Calculated properties

We ran DFT-HSE06 on Si3As4 (P-43m) and found that its theoretical smallest valence-to-conduction band separation at the same k-point is 1.02 eV. We ran HSE06+D3 on NbLaF7 (P21) and found that its theoretical smallest valence-to-conduction band separation at the same k-point is 2.44 eV and its crystal density is 4.00 g/cc. We ran DFT-HSE06 on PdCeBa2O6 (Fm-3m) and found that its theoretical smallest valence-to-conduction band separation at the same k-point is 3.43 eV, its crystal density is 7.01 g/cc and its energy above the convex hull of competing phases is -10 meV/atom. We ran DFT-r2SCAN on TiCu2O5 (C2/c) and found that its theoretical smallest valence-to-conduction band separation at the same k-point is 0.68 eV. We ran r2SCAN+rVV10 on Ag2TeS3 (Cc) and found that its theoretical smallest valence-to-conduction band separation at the same k-point is 1.29 eV. We ran DFT-HSE06 on Tl2RaGeTe4 (P-421c) and found that its theoretical smallest valence-to-conduction band separation at the same k-point is 1.25 eV. We ran r2SCAN+U+rVV10 on NiBiY2O6 (P21) and found that its theoretical smallest valence-to-conduction band separation at the same k-point is 1.62 eV. When CuBa4N3 (C2/m) is calculated with DFT-r2SCAN, the theoretical smallest valence-to-conduction band separation at the same k-point is 0.32 eV. We ran r2SCAN+rVV10 on ZnSbCl7 (P-1) and found that its theoretical smallest valence-to-conduction band separation at the same k-point is 2.35 eV. We ran DFT-HSE06 on PdHfF6 (R-3) and found that its theoretical smallest valence-to-conduction band separation at the same k-point is 4.46 eV. When Y4As2Se3 (P63/mmc) is calculated with r2SCAN+rVV10, the theoretical smallest valence-to-conduction band separation at the same k-point is 1.56 eV. When HfCa4As4 (R3) is calculated with DFT-r2SCAN, the theoretical smallest valence-to-conduction band separation at the same k-point is 1.08 eV. When SrCuO2 (P42/mmc) is calculated with DFT-HSE06, the theoretical smallest valence-to-conduction band separation at the same k-point is 3.09 eV, the crystal density is 5.56 g/cc and the energy above the convex hull of competing phases is 62 meV/atom. As measured, SrCuO2 (Cmcm) has a band gap of 1.42 eV (single crystal, 300 K, polarized absorption) and a density of 5.32 g/cm³ (single crystal, X-ray density). We ran DFT-HSE06 on AlBeScC2 (P3m1) and found that its theoretical smallest valence-to-conduction band separation at the same k-point is 2.45 eV. When Zn4P2S (P42/nmc) is calculated with DFT-HSE06, the theoretical smallest valence-to-conduction band separation at the same k-point is 1.81 eV. We ran DFT-HSE06 on ZrKRb2SeIF4 (I4mm) and found that its theoretical smallest valence-to-conduction band separation at the same k-point is 4.79 eV and its theoretical band-gap energy (incl. SOC) is 4.62 eV. We ran DFT-r2SCAN on La2O3 (lanthanum oxide) (P42/mcm) (spin-unpolarized) and found that its theoretical smallest valence-to-conduction band separation at the same k-point is 2.03 eV. Experiment gives La2O3 (C-form, Ia-3) an optical gap of 5.6 eV (film, onset of strong absorption, UV absorption edge). We ran r2SCAN+U on Au2Mn2O5 (P-1) and found that its theoretical smallest valence-to-conduction band separation at the same k-point is 0.31 eV. When LiBC2O6 (I-42d) is calculated with DFT-HSE06, the theoretical smallest valence-to-conduction band separation at the same k-point is 7.17 eV. We ran DFT-r2SCAN on Tl4TiO4 (P42/n) and found that its theoretical smallest valence-to-conduction band separation at the same k-point is 2.19 eV. When NH4CrCl3 (Cc) is calculated with DFT-HSE06, the theoretical smallest valence-to-conduction band separation at the same k-point is 3.37 eV. We ran r2SCAN+rVV10 on ZrZn2S4 (P4122) and found that its theoretical smallest valence-to-conduction band separation at the same k-point is 0.98 eV. We ran r2SCAN+U on ScCrF5 (C2/c) and found that its theoretical smallest valence-to-conduction band separation at the same k-point is 2.93 eV. When Ni2Ba2O5 (I41/amd) is calculated with DFT-HSE06, the theoretical smallest valence-to-conduction band separation at the same k-point is 3.13 eV.